{"formula": "C₄H₂₀B₄Cl₂N₂O₆", "sg": "P-1", "case": "under uniaxial strain of +0.8% in the [010] direction", "xc": "r²SCAN+D3(BJ)", "remark": "doubtful", "hole mass (harmonic mean over directions) [m_e]": 7.271}
{"formula": "Cl4 H2 Si2", "sg": "P2₁/c", "xc": "HISS", "remark": "doubtful", "hole mass (harmonic mean over directions) [m_e]": 6.120}
{"formula": "Cl3 N3 W2", "sg": "Pm", "xc": "rev-vdW-DF2", "remark": "doubtful", "hole mass (harmonic mean over directions) [m_e]": 0.803}
{"formula": "ordered Cs₁.₅K₀.₅AgAs", "sg": "Pm", "xc": "r2SCAN meta-GGA", "hole mass (harmonic mean over directions) [m_e]": 1.803, "shear modulus (Hill average) [GPa]": 7.42, "Young's modulus (Hill average) [GPa]": 19.68, "Poisson's ratio (Hill average)": 0.325, "longitudinal speed of sound in a polycrystal [km/s]": 2.467}
{"formula": "Hf3 O9 Pb2 Sn1", "sg": "P4/mmm", "xc": "r²SCAN+rVV10", "hole mass (harmonic mean over directions) [m_e]": 0.498}
{"formula": "Cr1 Cs2 F4", "sg": "I4/mmm", "xc": "GGA-PBEsol", "remark": "not the ground state; doubtful", "hole mass (harmonic mean over directions) [m_e]": 2.997}
{"formula": "B6 Ga2 N5 P3", "sg": "P3m1", "xc": "r2SCAN meta-GGA", "hole mass (harmonic mean over directions) [m_e]": 0.374}
{"formula": "zircon-type LuVO4", "sg": "I41/amd", "case": "+1% uniaxial strain along [110], other dimensions held", "xc": "r2SCAN meta-GGA", "remark": "doubtful", "hole mass (harmonic mean over directions) [m_e]": 6.376}
{"formula": "ilmenite-type zinc metagermanate", "sg": "R-3", "case": "strained +2.25% in shear between [0001] and [1-100]", "xc": "HSE06 hybrid DFT", "remark": "doubtful", "hole mass (harmonic mean over directions) [m_e]": 2.328}
{"formula": "SiCl2F3I", "sg": "Cmce", "case": "at 0.5 GPa", "xc": "rVV10", "hole mass (harmonic mean over directions) [m_e]": 1.247}
{"formula": "H3 Li3 O3 W1", "sg": "R3", "xc": "GGA-PBEsol", "remark": "doubtful", "hole mass (harmonic mean over directions) [m_e]": 3.332}
{"formula": "rutile stannic oxide", "sg": "P4₂/mnm", "case": "-3% biaxial strain parallel to (100)", "xc": "r2SCAN meta-GGA", "hole mass (harmonic mean over directions) [m_e]": 1.792, "energy relative to the unstrained cell [meV/atom]": 19.80, "mean in-plane stress, positive in tension [GPa]": -8.723}
{"formula": "Cs1 H5 O8 P2", "sg": "P-1", "case": "+1.5% biaxial strain parallel to (100)", "xc": "r2SCAN meta-GGA", "remark": "doubtful", "hole mass (harmonic mean over directions) [m_e]": 9.086}
{"formula": "O6 S1 W1", "sg": "Cmmm", "xc": "TPSS", "remark": "doubtful", "hole mass (harmonic mean over directions) [m_e]": 2.512}
{"formula": "ScInN2", "sg": "R-3m", "xc": "TPSS", "hole mass (harmonic mean over directions) [m_e]": 0.411}
{"formula": "YBO3", "sg": "R-3c", "xc": "rSCAN", "hole mass (harmonic mean over directions) [m_e]": 1.702, "median energy of the optical transitions [eV]": 11.11}
{"formula": "GeBr₄ (germanium(IV) bromide)", "sg": "C2/c", "case": "under 8 GPa", "xc": "PBEsol+D3", "hole mass (harmonic mean over directions) [m_e]": 0.517}
{"formula": "Ag1 B2 Li1 S4", "sg": "I-4", "xc": "PBEsol+D3(BJ)", "hole mass (harmonic mean over directions) [m_e]": 1.037}
{"formula": "Nb2 O10 Ta1 V1", "sg": "Cm", "case": "under 2 GPa", "xc": "r2SCAN meta-GGA", "hole mass (harmonic mean over directions) [m_e]": 2.273}
{"formula": "beta-Si3N4", "sg": "P63/m", "case": "-2.4% uniaxial strain along [0001], other dimensions held", "xc": "r²SCAN+rVV10", "hole mass (harmonic mean over directions) [m_e]": 1.125, "energy relative to the unstrained cell [meV/atom]": 11.05, "uniaxial stress, positive in tension [GPa]": -14.56}
{"formula": "Cu1 Ga2 P1 S2", "sg": "I-4m2", "case": "uniaxial strain ∥ [001]: +4.5%, transverse dimensions constant", "xc": "TM", "hole mass (harmonic mean over directions) [m_e]": 0.342, "energy relative to the unstrained cell [meV/atom]": 12.43, "uniaxial stress, positive in tension [GPa]": 4.842}
{"formula": "α-oxygen (O)", "case": "under 1.5 GPa", "xc": "HISS", "hole mass (harmonic mean over directions) [m_e]": 3.896, "largest spin moment on one atom [μB]": 0.660}
{"formula": "In2Al3AsP4", "sg": "R3m", "case": "-0.8% biaxial strain in the (0001) plane", "xc": "r2SCAN meta-GGA", "hole mass (harmonic mean over directions) [m_e]": 0.298, "energy relative to the unstrained cell [meV/atom]": 1.557, "mean in-plane stress, positive in tension [GPa]": -1.371}
{"formula": "W4SeTe7", "sg": "Pm", "xc": "DFT-LDA", "remark": "doubtful", "hole mass (harmonic mean over directions) [m_e]": 1.428}
{"formula": "Ag2 Mn1 O6 W1", "sg": "R3", "xc": "r2SCAN meta-GGA", "hole mass (harmonic mean over directions) [m_e]": 1.889, "largest spin moment on one atom [μB]": 2.840, "median energy of the optical transitions [eV]": 4.370}
{"formula": "BeCd3S4", "sg": "I-42m", "case": "+2% uniaxial strain along [110], other dimensions held", "xc": "r2SCAN meta-GGA", "hole mass (harmonic mean over directions) [m_e]": 0.443, "energy relative to the unstrained cell [meV/atom]": 2.536, "uniaxial stress, positive in tension [GPa]": 2.106}
{"formula": "ZrS₃ (zirconium trisulfide)", "sg": "P2₁/m", "xc": "SCAN+rVV10", "hole mass (harmonic mean over directions) [m_e]": 0.727, "measured": "hole mass 0.49 m_e (along a, nano-ARPES)"}
{"formula": "Br3 Cl1 K2 Pd1", "sg": "Amm2", "xc": "GGA-PBEsol", "remark": "doubtful", "hole mass (harmonic mean over directions) [m_e]": 3.164}
{"formula": "Cs2 K1 Mg2 Te4 Tl1", "sg": "Cm", "case": "strained +4.5% in shear between [100] and [010]", "xc": "GGA-PBEsol", "hole mass (harmonic mean over directions) [m_e]": 0.671, "energy relative to the unstrained cell [meV/atom]": 3.065, "shear stress [GPa]": 0.535}
{"formula": "Zr3TiO8", "sg": "P-43m", "xc": "r2SCAN meta-GGA", "remark": "doubtful", "hole mass (harmonic mean over directions) [m_e]": 2.390}
{"formula": "Ca2C3", "sg": "Pnnm", "xc": "r2SCAN meta-GGA", "hole mass (harmonic mean over directions) [m_e]": 1.377}
{"formula": "C₂₈H₂₂O₂S₄", "sg": "P2₁/c", "case": "under 2 GPa", "xc": "rVV10", "remark": "doubtful: two programs disagree under rVV10", "hole mass (harmonic mean over directions) [m_e]": 1.212}